Simulation summary

HgCN₂ [P2₁/c] by r2SCAN+rVV10 → formation energy 0.42 eV/atom; vs expt.: HgCN2 (phase not stated): formation enthalpy = 276 kJ/mol (298 K)
RhGa3 [P42/mnm] by r2SCAN meta-GGA → volume 17.3 Å³/atom; vs expt.: RhGa3 (Cmc21): volume = 15.56 Å³/atom (diffraction)